Calculated properties

## silver gallium selenide (AgGaSe₂) (space group P4̄m2, No. 115)
PET-OMat-S (machine-learned potential) results
volume per atom: 25.8 Å3/atom
experiment: AgGaSe2 (I-42d): volume = 24.42 Å³/atom (diffraction)

## Na₂SrGeBr₆ (space group R3, No. 146)
DFT-LDA results
volume per atom: 29.3 Å3/atom